DFT results

trigonal PtAu3H (P3m1, trigonal) / r2SCAN / V/N: 15 Å3/atom
Ta3Re (P4/mmm) / r2SCAN / V/N: 17 Å3/atom
cubic CuGa2 (Fm-3m, cubic) / r²SCAN+rVV10 / V/N: 16 Å3/atom [experimental value: CuGa2 (P4/mmm): volume 15.59 Å³/atom (diffraction)]
rhombohedral Na2InHf2N4F (R-3m, rhombohedral) / HSE06 / V/N: 13 Å3/atom
monoclinic Ta2O5 (C2/m, monoclinic) / HSE06 / V/N: 14 Å3/atom [experimental value: Ta2O5 (Pmmm): volume 12.73 Å³/atom (diffraction)]
cubic Na2PdSn (F-43m, cubic) / r2SCAN / V/N: 20 Å3/atom
orthorhombic Ga6GeAs4Se5 (Imm2, orthorhombic) / r2SCAN / V/N: 24 Å3/atom
triclinic HgZn4Si5As10 (P1, triclinic) / r²SCANh / V/N: 22 Å3/atom